First-principles data

ZnSnO3 (010) surface (space group Pnc2, orthorhombic), 15.6-Å-thick slab | HSE | computed lowest direct bandgap: 2.543 eV [expt.: bulk ZnSnO3 (R-3): band gap 3.7 eV (powder, optical absorption)]